{"formula": "W7Ti2CsSi18N36", "sg": "P-6m2", "xc": "DFT-r2SCAN", "max. atomic moment [μB]": 0.11, "magnetization [T]": 0.01, "magnitude of the spin polarisation P at the Fermi energy [%]": 26}
{"formula": "Ga3FeZn8O9N3", "sg": "P1", "xc": "DFT-r2SCAN", "max. atomic moment [μB]": 3.27, "magnetization [T]": 0.00, "magnitude of the spin polarisation P at the Fermi energy [%]": 0.00, "lowest energy among non-FM spin configurations, referenced to FM [meV per magnetic atom]": -9}
{"formula": "tantalum(IV) sulfide", "sg": "P-6c2", "xc": "r2SCAN+rVV10", "remark": "the magnetic order is undecided", "max. atomic moment [μB]": 0.30, "magnetization [T]": 0.00, "magnitude of the spin polarisation P at the Fermi energy [%]": 0.00, "lowest energy among non-FM spin configurations, referenced to FM [meV per magnetic atom]": 0.0}
{"formula": "Co3Ge2", "sg": "R-3m", "xc": "DFT-r2SCAN", "max. atomic moment [μB]": 1.15, "magnetization [T]": 0.00, "magnitude of the spin polarisation P at the Fermi energy [%]": 0.00, "lowest energy among non-FM spin configurations, referenced to FM [meV per magnetic atom]": -28}
{"formula": "NaCl-type americium monotelluride", "xc": "DFT-r2SCAN", "max. atomic moment [μB]": 6.65, "magnetization [T]": 1.20, "magnitude of the spin polarisation P at the Fermi energy [%]": 97, "lowest energy among non-FM spin configurations, referenced to FM [meV per magnetic atom]": 43}
{"formula": "Zn10Nb4Sr3", "sg": "P-6m2", "xc": "r2SCAN+rVV10", "remark": "the magnetic order is undecided", "max. atomic moment [μB]": 0.21, "magnetization [T]": 0.01, "magnitude of the spin polarisation P at the Fermi energy [%]": 5, "lowest energy among non-FM spin configurations, referenced to FM [meV per magnetic atom]": 1}
{"formula": "ferrous oxide", "sg": "C2/m", "xc": "DFT-r2SCAN", "remark": "the magnetic order is undecided", "max. atomic moment [μB]": 3.41, "magnetization [T]": 0.00, "lowest energy among non-FM spin configurations, referenced to FM [meV per magnetic atom]": -0.4, "measured": "FeO (Fm-3m): ordered moment = 4.03 μB (for Fe, for the composition Fe₀.₉₉O, at 8 K, by neutron diffraction, on a powder)"}
{"formula": "La2VO5", "sg": "Pnma", "xc": "DFT-HSE06", "remark": "the magnetic order is undecided", "max. atomic moment [μB]": 0.72, "magnetization [T]": 0.00, "lowest energy among non-FM spin configurations, referenced to FM [meV per magnetic atom]": 0.0}
{"formula": "Hf4Sc4C7", "sg": "P2/m", "xc": "DFT-r2SCAN", "remark": "the magnetic order is undecided", "max. atomic moment [μB]": 0.06, "magnetization [T]": 0.05, "magnitude of the spin polarisation P at the Fermi energy [%]": 12}
{"formula": "Cd12Ag21Cs4", "sg": "P-3", "xc": "r2SCAN+rVV10", "remark": "the magnetic order is undecided", "max. atomic moment [μB]": 0.05, "magnetization [T]": 0.01, "magnitude of the spin polarisation P at the Fermi energy [%]": 7}
{"formula": "Fe5Li3Na2O10", "sg": "Pmmn", "xc": "r2SCAN+U+rVV10", "max. atomic moment [μB]": 3.92, "magnetization [T]": 0.00, "lowest energy among non-FM spin configurations, referenced to FM [meV per magnetic atom]": -81.8}
{"formula": "TaBaN2", "sg": "P4/nmm", "xc": "DFT-r2SCAN", "remark": "the magnetic order is undecided", "max. atomic moment [μB]": 0.09, "magnetization [T]": 0.07, "magnitude of the spin polarisation P at the Fermi energy [%]": 35}
{"formula": "UPrP2", "sg": "P4/mmm", "xc": "DFT-r2SCAN", "remark": "4f moments left out", "max. atomic moment [μB]": 2.35, "magnetization [T]": 0.31, "magnitude of the spin polarisation P at the Fermi energy [%]": 55, "lowest energy among non-FM spin configurations, referenced to FM [meV per magnetic atom]": 44}
{"formula": "AgPt3", "sg": "R-3m", "xc": "DFT-r2SCAN", "remark": "the magnetic order is undecided", "max. atomic moment [μB]": 0.18, "magnetization [T]": 0.06, "magnitude of the spin polarisation P at the Fermi energy [%]": 16, "lowest energy among non-FM spin configurations, referenced to FM [meV per magnetic atom]": 0.0}
{"formula": "Al23GdSi6O48", "sg": "Pm", "xc": "DFT-r2SCAN", "remark": "the magnetic order is undecided", "max. atomic moment [μB]": 6.75, "magnetization [T]": 0.11, "lowest energy among non-FM spin configurations, referenced to FM [meV per magnetic atom]": 0.0}
{"formula": "Lu5Si4", "sg": "P21/c", "xc": "DFT-r2SCAN", "max. atomic moment [μB]": 0.05, "magnetization [T]": 0.02, "magnitude of the spin polarisation P at the Fermi energy [%]": 13}